Computed values

We ran r2SCAN+U on NbMoF8 in Cmmm and found that its volume is 12.8 A^3/atom. When orthorhombic Co2 Fe3 Y1 in Cmmm, No. 65 is calculated with DFT (r2SCAN), the total magnetic moment per atom is 1.76 μB/atom. We ran r2SCAN+U+rVV10 on CoCrBr4 in P21212 and found that its highest magnetic moment on any atom is 3.56 μB, its saturation magnetisation μ_0M_s is 0.00 T and its lowest energy among non-FM spin configurations, referenced to FM is -32 meV per magnetic atom. When triclinic Cu2 S3 Se1 Y2 in P1̄, No. 2 is calculated with r2SCAN+D4, the mass per unit volume is 5.27 g/cm³ and the signed distance to the hull of all other phases (positive above) is 5 meV/atom. We ran DFT (r2SCAN) on orthorhombic Be1 Cs2 S2 in Ibam, No. 72 and found that its mass per unit volume is 3.79 g/cm³, its signed distance to the hull of all other phases (positive above) is 48 meV/atom and its atomisation energy per atom is 3.51 eV/atom. When Tb3Pd4Ge4 in Immm is calculated with DFT (PBE), the formation enthalpy is -0.90 eV/atom. When SrMn2O4 in P21/m is calculated with r2SCAN+U+rVV10, the mass per unit volume is 4.72 g/cm³ and the signed distance to the hull of all other phases (positive above) is 23 meV/atom. When CrO2 in C2/m (metal: Li, role: cathode, start: crystal) is calculated with r2SCAN+U (remark: the crystal is unstable), the average voltage vs. Li down to 1.5 V is 3.51 V. When orthorhombic Bi1 Ca1 Li1 in Pnma, No. 62 is calculated with r2SCAN+rVV10, the volume is 25.6 A^3/atom. When monoclinic K2 Mo1 O2 S2 in C2/c, No. 15 is calculated with r2SCAN+rVV10, the mass per unit volume is 2.86 g/cm³, the signed distance to the hull of all other phases (positive above) is -5 meV/atom and the atomisation energy per atom is 4.53 eV/atom. We ran DFT (PBE) on FeScSbO6 in P312 and found that its lowest energy among non-FM spin configurations, referenced to FM is 2 meV per magnetic atom. When tetragonal Al2 Ni1 Sc2 Si4 in I4/mmm, No. 139 is calculated with DFT (r2SCAN), the volume is 16.4 A^3/atom. When orthorhombic Cl6 Cs2 Cu1 In1 in Imm2, No. 44 is calculated with r2SCAN+rVV10, the calculated band gap is 0.87 eV. When orthorhombic Ba2 Bi1 F1 in Pnma, No. 62 is calculated with DFT (r2SCAN), the mass per unit volume is 5.87 g/cm³, the signed distance to the hull of all other phases (positive above) is 81 meV/atom and the atomisation energy per atom is 4.05 eV/atom. When cubic F6 K2 Pt1 Zn1 in Fm3̄m, No. 225 is calculated with DFT (r2SCAN), the formation enthalpy is -2.29 eV/atom. We ran DFT (r2SCAN) on orthorhombic Co1 Ni1 Si2 W2 in Cmcm, No. 63 and found that its mass per unit volume is 12.45 g/cm³, its atomisation energy per atom is 6.16 eV/atom and its DOS at E_F is 0.50 per eV per atom. When orthorhombic Cl1 F3 in Imm2, No. 44 is calculated with r2SCAN+rVV10, the mass per unit volume is 2.43 g/cm³, the signed distance to the hull of all other phases (positive above) is 45 meV/atom and the atomisation energy per atom is 1.68 eV/atom. Experimentally, Cl1 F3 (solid, Pnma) has a density of 2.53 g/cm³ (153 K). We ran HSEsol on luzonite (Cu₃AsS₄) and found that its calculated smallest direct band-gap energy E_g,dir is 1.24 eV, its mass per unit volume is 4.61 g/cm³ and its signed distance to the hull of all other phases (positive above) is -33 meV/atom. Measurements on Cu3AsS4 (I-42m) find a band gap of 1.2 eV and a density of 4.4 g/cm³ (luzonite). When tetragonal Br1 I5 Pd1 Rb2 in P42₁2, No. 90 is calculated with r2SCAN+rVV10, the formation enthalpy is -0.93 eV/atom. When Ba2PtO2 in I4/mmm is calculated with hybrid DFT (HSE06), the formation enthalpy is -2.04 eV/atom. When orthorhombic Na1 Nb3 O8 in Pmmn, No. 59 is calculated with DFT (r2SCAN), the mass per unit volume is 4.18 g/cm³, the signed distance to the hull of all other phases (positive above) is 23 meV/atom and the atomisation energy per atom is 6.42 eV/atom. We ran HSE06+D3 on beta-PtO₂ and found that its total magnetic moment per atom is 0.00 μB/atom. When RbRuBrF5 in P21/m is calculated with r2SCAN+rVV10, the calculated smallest direct band-gap energy E_g,dir is 0.87 eV. We ran DFT (r2SCAN) on cubic Co8 Ge3 Mn5 in Pm3̄m, No. 221 and found that its highest magnetic moment on any atom is 3.25 μB, its saturation magnetisation μ_0M_s is 1.46 T, its magnitude of the spin polarisation of the Fermi-level density of states is 99 % and its lowest energy among non-FM spin configurations, referenced to FM is 41 meV per magnetic atom.